compound & space group & system & theory & remark & calculated bandgap [eV] & experimental value \\
\hline
Ta4CoAl & P4/mcc & - & DFT-HSE06 & - & 0.00 & - \\
AgAlSe$_2$ & P3m1 & - & DFT-r2SCAN & doubtful: the cells may differ in a second way, such as a distortion that only some of them made, so their differences needn't come from the stated change & 1.47 & AgAlSe2 (I-42d): band gap = 2.55 eV \\
Ba2Sr2Se3Te & I4/mmm & - & DFT-HSE06 & - & 2.66 & - \\
KNaLiNiO$_2$ & I$\bar{4}$m2 & - & DFT-HSE06 & doubtful & 3.13 & - \\
beta-UCdO$_4$ & - & (010) slab, slab thickness = 3.5 Å & SOGGA & - & 2.21 & - \\
Hf4BiAsP2 & P-6m2 & (11-20) surface, 9.3 Å film & DFT-HSE06 & - & 0.00 & - \\
ordered Sc$_2$Hf$_{2.5}$Zr$_{0.5}$Co$_2$ & P1 & - & HSE12 & - & 0.00 & - \\
Ba2MgAu & R3m & (11-20) surface, 19.0 Å film & HISS & - & 0.00 & - \\
Y$_2$ZnAl & Fm$\bar{3}$m & - & DFT-r2SCAN & - & 0.00 & - \\
Cs$_2$BaSn$_2$S$_4$ & C2/m & (010) slab, slab thickness = 4.1 Å & HISS & - & 2.09 & - \\
ZnTiO$_3$ & Cmc2$_1$ & (010) slab, slab thickness = 6.8 Å & HISS & - & 4.70 & bulk ZnTiO3 (R-3): band gap = 3.06 eV \\
ScZrPSe & R3m & - & DFT-HSE06 & - & 0.00 & - \\
PbClBr & Pnma & (110) slab, slab thickness = 3.9 Å & DFT-r2SCAN & - & 3.55 & - \\
NbRh & P2$_1$/m & (110) slab, slab thickness = 9.5 Å & DFT-HSE06 & - & 0.00 & bulk NbRh (phase not stated): band gap = 0 eV (a metal, no gap) \\
Hf$_6$GaBi$_2$ & P$\bar{6}$2m & - & rev-vdW-DF2 & - & 0.00 & - \\
AgAt & F-43m & (110) surface, 14.1 Å film & HISS & doubtful: the cells may differ in a second way, such as a distortion that only some of them made, so their differences needn't come from the stated change & 2.05 & - \\
CsZnAs & C2/m & (010) slab, slab thickness = 8.3 Å & DFT-HSE06 & - & 1.46 & - \\
ordered KNaZn$_{0.5}$Cd$_{1.5}$BiSb & Cm & - & DFT-HSE06 & - & 0.00 & - \\
NbV$_5$CoRh & Pmm2 & - & DFT (LDA) & - & 0.00 & - \\
PdAuSb$_2$ & P$\bar{3}$m1 & (10$\bar{1}$0) slab, slab thickness = 14.7 Å & LDA+SOC & - & 0.00 & - \\
Co$_2$AgAl & P$\bar{6}$m2 & - & HISS & - & 0.00 & - \\
Pt$_2$SnBi & P$\bar{6}$m2 & - & DFT-HSE06 & - & 0.00 & - \\
Tl2MnSnCl6 & R-3 & - & HSE12 & not the ground state & 3.32 & - \\
SrCd2PbTe4 & P2/m & - & OFR2 & doubtful: the gap is so narrow that the bands may be crossed or inverted & 0.12 & - \\